We ran r²SCAN+rVV10 on Ti3B2C2 (#166) and found that its calculated Eg is 0.00 eV.
When Tm2Rh3Cu (R-3m) is calculated with DFT-r2SCAN, the density ρ is 11.76 g/cm³, the energy above the convex hull of competing phases is 37 meV per atom and the density of states at the Fermi level is 0.78 per eV per atom.
When SrO2 (P63/mmc) is calculated with DFT-r2SCAN, the density ρ is 3.99 g/cm³, the energy above the convex hull of competing phases is 85 meV per atom and the crystal binding energy relative to isolated atoms is 4.50 eV per atom. In experiments on SrO2 (tetragonal, I4/mmm), the density is 4.78 g/cm³ (298 K).
We ran DFT-PBE on LiFeF4 (#5) and found that its V/N is 10.9 A^3/atom.
When MoTe2 (Pmn21) is calculated with r²SCAN+D4, the density ρ is 7.39 g/cm³, the energy above the convex hull of competing phases is 15 meV per atom and the density of states at the Fermi level is 0.20 per eV per atom. As measured, MoTe2 (hexagonal, P63/mmc) has a density of 7.7 g/cm³ (298 K).
We ran DFT-r2SCAN on Ra2PbO4 (#139) and found that its E_form is -2.12 eV per atom.
When Ni2PdSe3 (#193) is calculated with DFT-r2SCAN, the density ρ is 7.57 g/cm³, the energy above the convex hull of competing phases is 65 meV per atom, the crystal binding energy relative to isolated atoms is 3.79 eV per atom and the density of states at the Fermi level is 0.41 per eV per atom.
When LaLu(BO3)2 (#148) is calculated with DFT-r2SCAN, the V/N is 12.5 A^3/atom.
When ZrFe6Ga6 (#71) is calculated with PBEsol+DMFT at 600 K with a fixed double counting, the magnetic-ion share of the DMFT DOS at the gap edge where that share is smaller (0 if gapless or if a wide band sets the gap) is 0.0 % and the DMFT average long-lived local moment per Fe atom is 1.5 μB.
We ran DFT-PBE on Cs3Na2TiAs3 (C2/m) and found that its V/N is 34.0 A^3/atom.
When MgPb5 (#63) is calculated with DFT-r2SCAN, the density ρ is 7.58 g/cm³, the energy above the convex hull of competing phases is 188 meV per atom, the crystal binding energy relative to isolated atoms is 2.49 eV per atom and the density of states at the Fermi level is 0.30 per eV per atom.
When Na2PtO2 (#71) is calculated with DFT-PBE, the calculated minimum direct energy gap is 1.96 eV.
We ran DFT-r2SCAN on Lu3Os8B6 (#69) and found that its density ρ is 15.60 g/cm³, its energy above the convex hull of competing phases is 73 meV per atom, its crystal binding energy relative to isolated atoms is 7.18 eV per atom and its density of states at the Fermi level is 0.54 per eV per atom.
We ran DFT-HSE06 on Ag2PdBr6 (P-31m) and found that its calculated minimum direct energy gap is 1.20 eV.
When Rb2BeMnF6 (Fm-3m) is calculated with DFT-r2SCAN, the density ρ is 4.57 g/cm³, the energy above the convex hull of competing phases is 159 meV per atom and the crystal binding energy relative to isolated atoms is 4.41 eV per atom.
We ran r²SCAN+D4 on BiZnO2I (#99) and found that its density ρ is 7.05 g/cm³ and its energy above the convex hull of competing phases is 68 meV per atom.
We ran DFT-r2SCAN on RbCr2RuO8 (#12) and found that its V/N is 15.8 A^3/atom.
We ran r²SCAN+U on LiSrNiF6 (#47) and found that its net spin moment is 0.00 Bohr magnetons per atom.
When NaBa2RhO6 (#44) is calculated with DFT-r2SCAN, the net spin moment is 0.00 Bohr magnetons per atom.
We ran r²SCAN+rVV10 on TlTaOCl4 (C2/m) and found that its B0 is 32 GPa.
When Co2ZrSe2I4 (#164) is calculated with r²SCAN+rVV10, the net spin moment is 0.00 Bohr magnetons per atom.
When trirutile ZnTa2O6 is calculated with DFT-r2SCAN, the V/N is 11.5 A^3/atom. Measurements on ZnTa2O6 (Pbcn) find a volume of 11.32 Å³/atom (diffraction).
When (PH2Cl)(PCl3)(POCl3)·H2O (P1) is calculated with r²SCAN+D4, the net spin moment is 0.00 Bohr magnetons per atom.
When Cs2TiVBr6 (#164) is calculated with r²SCAN+U+rVV10, the E_form is -1.68 eV per atom.
When alpha-Ca2SiO4 (#164) is calculated with DFT-r2SCAN, the V/N is 13.9 A^3/atom. Experimentally, Ca2SiO4 (P21/c) has a volume of 12.32 Å³/atom (diffraction).
We ran r²SCAN+rVV10 on Eu3(PO4)2 (#147) (remark: the magnetic order is undecided) and found that its net spin moment is 1.62 Bohr magnetons per atom.
We ran DFT-r2SCAN on Rb2PtH2 (I4/mmm) and found that its calculated minimum direct energy gap is 1.61 eV.
When KW2O6 (#123) is calculated with DFT-PBEsol, the calculated Eg is 0.00 eV.
We ran DFT-PBE on Cs2PdI6 (#139) and found that its density ρ is 4.73 g/cm³, its energy above the convex hull of competing phases is 17 meV per atom and its crystal binding energy relative to isolated atoms is 2.24 eV per atom.
We ran DFT-r2SCAN on ordered MnSb0.25As0.75 (#187) and found that its magnetic polarization (J = μ_0M) from r2SCAN is 1.17 T, its self-consistent r2SCAN anisotropy field is -1.4 T, its upper bound on (BH)_max from self-consistent r2SCAN is 0 kJ/m³ and its hardness parameter κ from self-consistent r2SCAN calculations is 0.00.
When CeVO4 (I41/amd) is calculated with DFT-PBE, the E_form is -2.98 eV per atom.
We ran r²SCAN+rVV10 on Cs2PtSe4 (#12) (remark: the crystal is unstable) and found that its −ΔE_rxn for O2 uptake is 3.71 eV per molecule.